Experiment gives unstrained C4H4N8O2 (P21/c) a volume of 10.03 Å³/atom (153 K, diffraction). With r2SCAN+D3(BJ), we obtain for C$_{4}$H$_{4}$N$_{8}$O$_{2}$ (P2$_{1}$/c, No. 14) (-2.4% [001] uniaxial strain) a volume of 9.8 Å³ per atom.
With r2SCAN+rVV10, we obtain for AsCrZr (Pnma, No. 62) a volume of 16.7 Å³ per atom.
With AM05, we obtain for AuGa$_{2}$Ta (P4/mmm, No. 123) a volume of 15.8 Å³ per atom.
With r2SCAN, we obtain for NaFeBi2O6 (R3) a volume of 13.5 Å³ per atom.
With PBEsol, we obtain for NPbScTi (P$\bar{3}$m1, No. 164) (17% unlike-species pairs, P$\bar{3}$m1 ordering) a volume of 15.9 Å³ per atom.
With PBEsol, we obtain for Sn4STe3 (R3m) a volume of 30.1 Å³ per atom.
As measured, La3S4 (I-43d) has a volume of 23.76 Å³/atom (diffraction). With PBEsol, we obtain for La$_{3}$S$_{4}$ (Cmmm, No. 65) a volume of 28.1 Å³ per atom.
Calculations on PtY$_{2}$ (Pnma, No. 62) (ε$_{biax}$ = -2% in the (100) plane) with PBEsol yield a volume of 23.8 Å³ per atom.
With HSE06, we obtain for Au$_{2}$Sb$_{2}$Sn (R$\bar{3}$m, No. 166) (ε$_{biax}$ = +1.5% in the (0001) plane) a volume of 24.1 Å³ per atom.
With PBEsol, we obtain for Al$_{2}$FeMn$_{4}$O (P$\bar{3}$m1, No. 164) a volume of 11.0 Å³ per atom.
With HSE06, we obtain for Ba$_{2}$HP (P4/nmm, No. 129) a volume of 27.4 Å³ per atom.
With r2SCAN, we obtain for Sc8Pt4Cu2ZnCd (P2/m) a volume of 18.0 Å³ per atom.
Experimentally, PdTi (Pm-3m) at ambient pressure has a volume of 16.08 Å³/atom (diffraction). With LDA, we obtain for PdTi austenite (at 7.5 gigapascals) a volume of 14.4 Å³ per atom.
Calculations on Cu$_{2}$GeTe$_{3}$ (Imm2, No. 44) with PBEsol yield a volume of 26.2 Å³ per atom.
Calculations on Cd$_{2}$S$_{7}$Zn$_{5}$ (R3m, No. 160) with MACE-MPA-0 (machine-learned potential) yield a volume of 21.8 Å³ per atom.
Calculations on CoGe$_{2}$ (P4$_{2}$/mnm, No. 136) (ε$_{biax}$ = +2% in the (001) plane) with PBEsol yield a volume of 16.6 Å³ per atom.
Calculations on Br$_{2}$CuFeI$_{2}$ (P1, No. 1) with HSE06 yield a volume of 36.9 Å³ per atom.
With HSE06, we obtain for InPd$_{2}$SbTi$_{2}$ (Ama2, No. 40) (at 2.5 gigapascals) a volume of 19.0 Å³ per atom.
Calculations on CS$_{2}$ (P4$_{2}$/mnm, No. 136) with HSE06+D3 yield a volume of 30.9 Å³ per atom.
Calculations on BeCd$_{3}$S$_{2}$Te$_{2}$ (Pm, No. 6) (ε$_{biax}$ = +1.5% in the (001) plane) with r2SCAN yield a volume of 27.4 Å³ per atom.
With MACE-MPA-0 (machine-learned potential), we obtain for CaPbMo2O8 (I-4) a volume of 14.8 Å³ per atom.
With PET-MAD-S 1.6 (machine-learned potential), we obtain for Ga$_{3}$SnSr$_{2}$Zn$_{4}$ (P$\bar{4}$m2, No. 115) (at 6 gigapascals) a volume of 19.2 Å³ per atom.
When Te2Ti (P-3m1) is measured, the volume is 26.76 Å³/atom (diffraction). Calculations on 1T-Te$_{2}$Ti (P$\bar{3}$m1, No. 164) with r2SCAN+D3(BJ) yield a volume of 27.0 Å³ per atom.
In the lab, unstrained HfPbS3 (Pnma) shows a volume of 23.40 Å³/atom (diffraction). With r2SCAN, we obtain for HfPbS$_{3}$ (R3c, No. 161) (ε$_{biax}$ = -0.8% in the (0001) plane) a volume of 23.7 Å³ per atom.
With MACE-MPA-0+D3(BJ) (machine-learned potential), we obtain for C$_{4}$H$_{9}$PO$_{4}$S (Pc, No. 7) (+1% [001] uniaxial strain) a volume of 11.3 Å³ per atom.
Calculations on chalcopyrite As$_{2}$SiZn (+2.4% [001] uniaxial strain) with PBEsol yield a volume of 21.6 Å³ per atom.
In the lab, In3S4 (Fd-3m) shows a volume of 22.02 Å³/atom (diffraction). Calculations on In$_{3}$S$_{4}$ (C2/m, No. 12) with PBEsol yield a volume of 22.2 Å³ per atom.
With PBEsol, we obtain for Co4Pd5PtNi2 (P1) (P1 order with 40% unlike pairs) a volume of 12.8 Å³ per atom.
With r2SCAN+rVV10, we obtain for BGaN$_{2}$ (Aem2, No. 39) a volume of 10.6 Å³ per atom.
In the lab, NbS (P63/mmc) shows a volume of 15.42 Å³/atom (diffraction). Calculations on NiAs-type NbS (P6$_{3}$/mmc, No. 194) with vdW-DF2 yield a volume of 17.1 Å³ per atom.
Calculations on Cd2Ge3O8 (C2/m) with PBEsol yield a volume of 11.4 Å³ per atom.
When AgS2Sb (C2/c) is measured, the volume is 23.17 Å³/atom (diffraction). With PBEsol, we obtain for alpha-AgS$_{2}$Sb (C2/c, No. 15) a volume of 22.2 Å³ per atom.